Calculated properties

Formula, Symmetry, Case, Method, Remark, ω_max(Γ) [1/cm], expt.
BaCd2P2, "P-3m1, #164", +1.5% isotropic strain within the (11-20) plane, PET-OMAD-S (machine-learned potential), without LO-TO splitting, 246, "unstrained BaCd2P2 (P-3m1): highest zone-centre phonon 262 cm⁻¹ (powder, Raman)"